{"compound": "TiSi", "space_group": "Cmmm", "method": "DFT (PBE)", "formation energy from the elements [eV/atom]": -0.53, "measured": "TiSi (Pnma): formation enthalpy -164.6 kJ/mol (298 K)"}
{"compound": "(100)-oriented orthorhombic CdCu2La2 surface", "space_group": "Cmmm", "system": "8.7-Å-thick slab", "method": "DFT (PBE)", "work function Φ [eV]": 3.16}
{"compound": "BN", "space_group": "P-6m2", "system": "sheet, 3 layers", "method": "PBE0@PBE", "ionisation energy [eV]": 6.97}
{"compound": "(100)-oriented monoclinic MoTiSi2 surface", "space_group": "P2_1/m", "system": "9.7-Å-thick slab", "method": "optB88-vdW", "density of states within about 0.2 eV of the Fermi energy [states/eV per atom]": 0.781}
{"compound": "chalcopyrite magnesium germanium phosphide", "method": "DFT (PBEsol)", "m_h* (harmonic average over directions) [m₀]": 0.272}
{"compound": "(11-20)-oriented hexagonal Pb2Mg surface", "space_group": "P-6m2", "system": "6.9-Å-thick slab", "method": "DFT-LDA", "density of states within about 0.2 eV of the Fermi energy [states/eV per atom]": 0.423}
{"compound": "Ta2NbC3", "space_group": "P-3m1", "system": "(10-10) surface, 10.8 Å film", "method": "DFT (PBE)", "density of states within about 0.2 eV of the Fermi energy [states/eV per atom]": 0.396}
{"compound": "baddeleyite (zirconium dioxide)", "system": "(010)-oriented surface, 5.2-Å-thick slab", "method": "PET-MAD-S 1.6 (machine-learned potential)", "E_surf [J/m²]": 2.53, "measured": "ZrO2 (monoclinic, P21/c): mean surface energy 3.4 J/m² (surface enthalpy, anhydrous surface, averaged over facets, calorimetry on nanoparticles)"}
{"compound": "tetragonal In4CuAg", "space_group": "I422", "system": "neutral In antisite on the Cu site (In_Cu), 24-atom host supercell, chemical potentials taken from the elemental phases", "method": "r2SCAN+D3(BJ)", "formation enthalpy [eV]": 0.38}
{"compound": "GeSSe", "space_group": "P21/m", "system": "sheet, 3 layers", "method": "vdW-DF-cx", "work function Φ [eV]": 5.71}
{"compound": "rhombohedral Al4CuPt", "space_group": "R-3m", "system": "neutral Al monovacancy (V_Al) (4-fold site), supercell size: 24 atoms", "method": "DFT (r2SCAN)", "avg. 1NN radial relaxation around the defect (+ outward, − inward) [angstrom]": 0.038, "maximum host-atom displacement [angstrom]": 0.050}
{"compound": "PdPt5GeSi5", "space_group": "P4mm", "system": "neutral Pt vacancy (site 5 of 5), 48-atom cell, from the pure elements", "method": "PET-MAD-S 1.6 (machine-learned potential)", "formation enthalpy [eV]": 1.74}
{"compound": "(001)-oriented rutile tin dioxide surface", "system": "8.0-Å-thick slab", "method": "PBEsol+D3", "ionisation energy [eV]": 6.21, "measured": "SnO2 (rutile, P42/mnm): ionisation energy 8.5 eV"}
{"compound": "TiNbRu2", "space_group": "P4/mmm", "system": "(110) surface, 4.4 Å film", "method": "DFT (r2SCAN)", "density of states within about 0.2 eV of the Fermi energy [states/eV per atom]": 0.829}
{"compound": "NbWO4", "space_group": "Cmmm", "system": "(010) surface, 3.6 Å film", "method": "DFT (PBE)", "work function Φ [eV]": 5.09}
{"compound": "rhombohedral LaRbS2", "space_group": "R-3m", "system": "Lu substitutional on La (Lu_La), sublattice concentration 1/7", "method": "HSE06+D3(BJ)", "calculated largest E_g near the Fermi energy [eV]": 3.531, "calculated E_LUMO − E_HOMO [eV]": 3.531, "measured": "LaRbS2 (R-3m): band gap 3.84 eV (doped, band edge in photoluminescence excitation)"}
{"compound": "monoclinic ordered Mg0.75Cd0.25F2", "space_group": "P2/m", "system": "neutral F monovacancy (V_F) (site 4 of 4), supercell size: 24 atoms", "method": "hybrid DFT (HSE06)", "remark": "doubtful", "total spin magnetic moment of the cell [Bohr magnetons]": 0.500, "highest spin moment of any atom [Bohr magnetons]": 0.100}
{"compound": "trigonal GaIn3Se3S", "space_group": "P3m1", "system": "neutral In antisite on the Se site (In_Se) (site 3 of 3), 32-atom host supercell, chemical potentials taken from the elemental phases", "method": "PBE+D3", "remark": "doubtful: it includes the strain energy of another functional's geometry", "formation enthalpy [eV]": 2.56}
{"compound": "monoclinic ThTe2I2", "space_group": "C2/m", "system": "freestanding sheet, thickness of 2 layers", "method": "r2SCAN+D3(BJ)", "electron affinity [eV]": 4.26}
{"compound": "inverse perovskite Ba3PbO", "space_group": "Pm-3m", "method": "DFT (PBE)", "cell parameter a [angstrom]": 5.553, "ρ [g/cm³]": 6.160, "mean NN distance [angstrom]": 3.006, "mean separation ⟨d⟩ between barium and its 2 closest neighbors [angstrom]": 2.776, "measured": "a = 5.489 Å (single crystal, 295 K, single-crystal X-ray diffraction)"}
{"compound": "monoclinic AlScInYN4", "space_group": "Cm", "method": "PET-OMat-S (machine-learned potential)", "bulk elastic modulus [GPa]": 129}
{"compound": "monoclinic PtSnS4", "space_group": "P2/m", "system": "freestanding sheet, thickness of 2 layers", "method": "optB86b-vdW", "ionisation energy [eV]": 6.24}
{"compound": "monoclinic Al5InN6", "space_group": "Cm", "method": "DFT (PBE)", "mean separation ⟨d⟩ between aluminum and its 4 closest neighbors [angstrom]": 1.923}
{"compound": "L10 PdAu", "space_group": "P4/mmm", "method": "PET-OMAD-S (machine-learned potential)", "Debye temperature from elastic constants [K]": 203.1}